First-principles data

r2SCAN predicts that La2RuInC in P4/mmm, no. 123 has a volume of 23.2 Å³/atom.
Experiment gives YIr2Si2 (P4/nmm) a volume of 16.12 Å³/atom (293 K, diffraction). r2SCAN gives CaBe2Ge2-type YIr2Si2 a volume of 16.6 Å³/atom.
r2SCAN predicts that Sc2PdSe in Cmcm, no. 63 has a volume of 19.7 Å³/atom.
r2SCAN+rVV10 predicts that RaAl2(CO3)2(OH)4·3H2O in P-1, no. 2 has a volume of 9.0 Å³/atom.